Q: What does r²SCAN give for Ca1 La1 O6 Sb1 Sr1 (space group P-1)?
A: The volume is 14.6 Å3/atom.

Task: estimate the DFT-LDA result for Ge3 Ru2 (space group Pbcn).
Answer: volume 14.7 Å3/atom
In experiments on Ge3 Ru2 (Pbcn), the volume is 15.11 Å³/atom (diffraction).

Q: What does r²SCAN give for Ag2 Al1 B1 S4 (space group I-4)?
A: The volume is 18.6 Å3/atom.

Q: What does HSE give for Mg5 S4 Se1 (space group R-3m)?
A: The volume is 18.1 Å3/atom.

Q: What does r²SCAN+rVV10 give for Se4 Sn3 Sr1 (space group R3m)?
A: The volume is 28.5 Å3/atom.

Q: What does r²SCAN+U+rVV10 give for CrOF (space group Pmn21)?
A: The volume is 10.4 Å3/atom.

Q: What does r²SCAN+rVV10 give for spinel magnesium scandium selenide (space group Fd-3m)?
A: The volume is 24.6 Å3/atom.

Task: estimate the r²SCAN result for As1 Cr1 Ti1 (space group P-62m).
Answer: volume 14.9 Å3/atom

Q: What does r²SCAN+rVV10 give for Cu2 In2 Mg1 S5 (space group C2221)?
A: The volume is 21.2 Å3/atom.

Task: estimate the r²SCAN+rVV10 result for Al1 In1 Ra1 Se4 (space group P4/nbm).
Answer: volume 32.0 Å3/atom

Task: estimate the r²SCAN+rVV10 result for Li2 O6 Sn1 Te1 (space group Pnn2).
Answer: volume 10.8 Å3/atom
In the lab, it shows a volume of 10.89 Å³/atom (diffraction).

Q: What does r²SCAN+rVV10 give for SrPtIn4 (space group Cmcm)?
A: The volume is 24.2 Å3/atom.

Q: What does HSEsol give for Bi8 Ca8 Cl48 Cr1 K7 (space group P1)?
A: The volume is 31.3 Å3/atom.

Q: What does HSE06+D3 give for As4 Hg1 In2 Si1 (space group I-42m)?
A: The volume is 25.1 Å3/atom.

Task: estimate the r²SCAN result for Cd4 S1 Se2 Te1 (space group I-42m).
Answer: volume 29.3 Å3/atom

Task: estimate the r²SCAN result for strontium dialuminate (SrAl4O7) (space group C2/c).
Answer: volume 13.1 Å3/atom
As measured, it has a volume of 13.03 Å³/atom (diffraction).

Q: What does r²SCAN give for As2 Ba1 O8 Zn2 (space group P21/c)?
A: The volume is 16.0 Å3/atom.
In the lab, As2 Ba1 O8 Zn2 (P21/c) shows a volume of 15.90 Å³/atom (diffraction).

Q: What does r²SCAN give for Ga3 Ir2 Sr1 (space group P6/mmm)?
A: The volume is 18.4 Å3/atom.

Q: What does r²SCAN give for Nb4Fe4Si7 (space group I4/mmm)?
A: The volume is 13.2 Å3/atom.

Q: What does r²SCAN give for Ga1 Sc4 Te3 (space group P2/c)?
A: The volume is 24.7 Å3/atom.

Q: What does r²SCAN+rVV10 give for Au2 Sb3 (space group R-3m)?
A: The volume is 23.9 Å3/atom.

Q: What does HSE give for Be1 Cd1 P4 Si2 (space group I-4)?
A: The volume is 18.9 Å3/atom.

Task: estimate the r²SCAN result for Al2 Mg1 Te4 (space group I-4).
Answer: volume 32.9 Å3/atom

Task: estimate the r²SCAN result for C14 Laves phase ZrFe2.
Answer: volume 15.0 Å3/atom
Experimentally, ZrFe2 (Fd-3m) has a volume of 14.83 Å³/atom (diffraction).

Q: What does r²SCAN+rVV10 give for Cr1 Ni2 Te3 (space group P3m1)?
A: The volume is 22.0 Å3/atom.

Task: estimate the r²SCAN result for Al54 As1 N53 (space group R3).
Answer: volume 10.6 Å3/atom

Q: What does r²SCAN give for Gd6Ni12Si4H (space group Im-3m)?
A: The volume is 14.6 Å3/atom.

Q: What does r²SCAN give for O12 Pb12 Si1 Zr36 (space group P1) (no spin)?
A: The volume is 18.8 Å3/atom.

Q: What does r²SCAN give for Pd3CuGa (space group Cmcm)?
A: The volume is 13.9 Å3/atom.

Task: estimate the r²SCAN result for Cu1 H1 Pd1 (space group P4/nmm).
Answer: volume 9.9 Å3/atom

Task: estimate the r²SCAN result for ZnBe2Te3 (space group Cc).
Answer: volume 24.5 Å3/atom

Task: estimate the r²SCAN+rVV10 result for Cd2 Hg1 Mg1 Se4 (space group I-42m).
Answer: volume 27.9 Å3/atom